Calculated properties

| crystal | space group | case | method | result | expt. |
|---|---|---|---|---|---|
| Cu2TlSe2 | I4/mmm, no. 139 | - | r2SCAN meta-GGA | lattice constant a 3.857 Å; lattice constant c 14.29 Å; density 7.645 g/cm³; mean distance to the nearest neighbour 2.645 Å | a = 3.852 Å (X-ray diffraction) |
| Ti2Co3Cu2 | R3m, no. 160 | - | GGA-PBEsol | formation energy 0.12 eV per atom | - |
| Ba2ZnN2 | I4/mmm, no. 139 | - | HSE06@PBE | theoretical band gap 1.33 eV | - |
| CuCdGe2As4 | I-4, no. 82 | (001)-plane biaxial strain: -1.2% | r2SCAN meta-GGA | strain normal to the (001) plane 1.529 % | - |
| Y5P4S | Immm, no. 71 | - | HSE06 hybrid DFT | volume 22.4 Å³ per atom | - |
| Ti2PtNiCu2Al2 | P-4m2, no. 115 | - | BEEF-vdW | density of states within about 0.2 eV of the Fermi level 0.488 states/eV per atom | - |
| krypton | Fm-3m, no. 225 | - | SevenNet-0+D3(BJ) (machine-learned potential) | volume 51.9 Å³ per atom | - |
| C6H10BrNO2 | P-1 | - | r2SCAN+D3(BJ) | electron effective mass 3.73 electron masses | - |
| SrPdSi2 | Cmcm, no. 63 | - | GGA-PBEsol | volume 19.6 Å³ per atom | - |
| Cs2KRbS6 | Cm | - | MS0 | volume 32.7 Å³ per atom | - |
| MgInSnSb | P4mm, no. 99 | - | SevenNet-l3i5 (machine-learned potential) | lowest optical phonon at the zone centre (negative if imaginary) 18.84 cm⁻¹ | - |
| Nb2MoIr3Co6 | Pmmm, no. 47 | under biaxial strain of +2.4% in the (001) plane, other dimensions fixed | r2SCAN meta-GGA | density of states within about 0.4 eV of the Fermi level 0.700 states/eV per atom; spin polarisation near the Fermi level -33.02 %; largest spin moment on one atom 1.344 μB | - |
| HgZn4As3 | R-3m, no. 166 | - | SCAN+rVV10 | theoretical band gap 0.00 eV | - |
| Y3Pd2Mg | P4/mmm | - | HISS | density of states within about 0.2 eV of the Fermi level 0.631 states/eV per atom | - |
| Na2SnSeTe | P2_1/m, no. 11 | - | HSE06 hybrid DFT | refractive index at 589 nm 3.138; extinction coefficient at 589 nm 1.452; refractive index at 193 nm 1.624; extinction coefficient at 193 nm 1.613 | - |
| LiAgHgSiSe4 | Pc, no. 7 | - | GGA-PBEsol | lattice constant a 6.794 Å; lattice constant b 7.177 Å; lattice constant c 10.51 Å; density 5.591 g/cm³; mean distance to the nearest neighbour 2.396 Å; β of the conventional cell 130.2 ° | - |